Computed values

compound  symmetry  case  method  result  expt.
orthorhombic BaPt5Ge2  Immm  -  Meep, on r²SCAN  extinction ratio of the wire grid at 365 nm 22.3 dB; pass-axis transmittance of the wire grid at 365 nm 65 %  -
monoclinic Ba5ScO6  C2/m  -  r²SCAN  ΔHf -2.81 eV/atom  -
rhombohedral ScAlO3 (scandium aluminate)  R-3  (10-11) surface  r²SCAN  γ_surf 1.66 J m⁻²  -
cubic Sr3CdO4  Pm-3m  gap: own, wavelength: 589, thickness: 500  r²SCAN with independent particles and r²SCANh's gap, at long wavelengths  n(0) (IPA) 2.02; zero-frequency birefringence at the independent-particle level 0.000  -
hexagonal Sc2AsSe  P6_3/mmc  -  r²SCAN  majority-minus-minority spin polarisation of the current 0.00 %; minimum plasma energy ħω_p over all directions 1.91 eV; intraband plasma frequency maximised over crystal directions 4.19 eV; ρ × λ 17.5 10⁻¹⁶ Ω m²; (ρλ)_min (best transport axis) 13.3 10⁻¹⁶ Ω m²; ρ0λ along the worst transport axis 47.9 10⁻¹⁶ Ω m²  -
monoclinic Pd4Cu3  C2/m  -  r²SCAN  majority-minus-minority spin polarisation of the current 0.00 %; minimum plasma energy ħω_p over all directions 3.72 eV; intraband plasma frequency maximised over crystal directions 4.33 eV; ρ × λ 13.9 10⁻¹⁶ Ω m²; (ρλ)_min (best transport axis) 12.8 10⁻¹⁶ Ω m²; ρ0λ along the worst transport axis 16.4 10⁻¹⁶ Ω m²  -
orthorhombic Sr2CeO4 (distrontium cerate)  Pbam  -  r²SCAN  density 5.51 g/cc; E_hull (compound itself excluded from the hull) -36 meV atom⁻¹; E_coh 6.04 eV/atom  -
PdSbSe  P213  -  optB86b-vdW  ΔHf -0.41 eV/atom  -
chalcopyrite zinc germanium phosphide  I-42d  -  phonons at Γ and the response to a field (r²SCAN)  relative permittivity εr (static, AMSET input) 12.2; ħω_po 46 meV  -
Hf2ZrGe2  P4/mbm  -  r²SCAN, Reuss's bound at 300 K  r2SCAN Reuss-averaged bulk modulus at 300 K 132.2 GPa  -
cadmoselite (cadmium selenide)  -  -  Boltzmann equation in r²SCAN+rVV10  proportion of κL due to wave-like phonon tunnelling at 300 K (Boltzmann equation, r2SCAN) 1.17 %; κL anisotropy (max/min) at 300 K from the r²SCAN phonon BTE 1.12; worst-direction phonon thermal conductivity kph at 300 K (Boltzmann transport, r2SCAN) 5.11 W/m·K; mean relative phonon linewidth at 300 K (BTE, r2SCAN) 2.71 %; isotropically averaged lattice contribution to the thermal conductivity at 300 K (vdW-corrected r2SCAN) 5.32 W/m·K  thermal conductivity 9 W/(m K) (295 K)
tetragonal CaTbPt6  P4/mmm  -  r²SCAN  cell volume per atom 17.0 Å3/atom  -
tetragonal Fe2CoCu  I4/mmm  -  r²SCAN  net magnetization 1.84 μB/atom  -
rhombohedral Ba2Hf7O16  R-3  -  PBE0  static k value 18.6  -
trigonal MoTeSe  P-3m1  -  G0W0@r²SCAN (with r²SCAN's spin-orbit coupling added)  theoretical minimum direct band gap (G0W0+SOC) 1.47 eV; theoretical energy difference between the lowest direct and fundamental quasiparticle gaps (G₀W₀ including spin–orbit coupling) 0.61 eV  -
Ga5As3Se3  Cm  -  r²SCAN+rVV10  density 5.21 g/cc; E_hull (compound itself excluded from the hull) 15 meV atom⁻¹; E_coh 3.49 eV/atom  -
zincblende germanium carbide  F-43m  -  r²SCAN  density 5.90 g/cc; E_hull (compound itself excluded from the hull) 368 meV atom⁻¹; E_coh 5.38 eV/atom  -
Cu2HgSnTe4  I-42m  -  PBEsol  ΔHf -0.11 eV/atom  -
tetragonal InAlP2  P-4m2  -  full matrix elements in PBEsol, on HSE06's bands  μh from full matrix elements 220 cm2/V·s  -
orthorhombic CaLu2O4  Pnma  -  DD-r²SCANH with spin-orbit coupling  theoretical bandgap 6.43 eV  -
SbP3O9  Cc  -  r²SCAN  static k value 8.8  -
monoclinic Hf2Te3S3  Pm  -  r²SCAN+rVV10  theoretical bandgap 0.00 eV  -
monoclinic Ba4Zr3S10  P2_1/c  -  r²SCAN+rVV10  ΔHf -2.20 eV/atom  -
monoclinic Ca2SnIrO6  P2_1/c  -  r²SCAN  ΔHf -2.15 eV/atom  -